Simulation summary

Crystal & Symmetry & Case & Theory & Calculated electronic band gap [eV] & lab value \\
\hline
germanium monophosphide (GeP) & - & sheet & WC & 1.66 & - \\
monoclinic Ge₃HfN₈SiSn & Pm, monoclinic & -0.75% [100] uniaxial strain & PBE0@PBE & 3.40 & - \\
WMoO6 & Pmm2 & +3.38% shear strain between [010] and [100] & HSE06@PBE & 1.82 & - \\
α-quartz silicon(IV) oxide & P3₁21, trigonal & - & hybrid DFT (HSE06) & 7.67 & band gap 9.0 eV (quartz, approximate) \\
orthorhombic yttrium nickelate & - & - & HSE03 & 0.00 & - \\
monoclinic CdHgZn₂S₄ (cadmium mercury zinc sulfide) & Cm, monoclinic & -3% equibiaxial strain in (100), other strain components zero & DFT-PBE & 0.95 & - \\
orthorhombic lead(II) zirconate (PbZrO₃) & Amm2, orthorhombic & +0.75% [010] uniaxial strain & DFT-PBEsol & 2.58 & - \\
GaInSTe₂ & - & sheet, cell parameters taken from InSbSTe₂ & DFT-PBE & 0.00 & - \\
PbSnAs2 & I-42d & - & DFT-PBEsol & 0.00 & - \\
orthorhombic ordered Ge₀.₅Si₀.₅O₂ & C222₁, orthorhombic & +1% [001] uniaxial strain & DFT-PBE & 4.42 & - \\
orthorhombic magnesium metasilicate (MgSiO₃) & Imm2, orthorhombic & input structure: Imm2 & PBE+D3 & 4.24 & MgSiO3 (enstatite, Pbca): band gap 8.8 eV (300 K, normal-incidence specular reflectance) \\
GaS & P-6m2 & - & GW (G₀W₀@PBE) & 2.49 & GaS (beta polytype, hexagonal, P63/mmc): band gap 2.59 eV (77 K) \\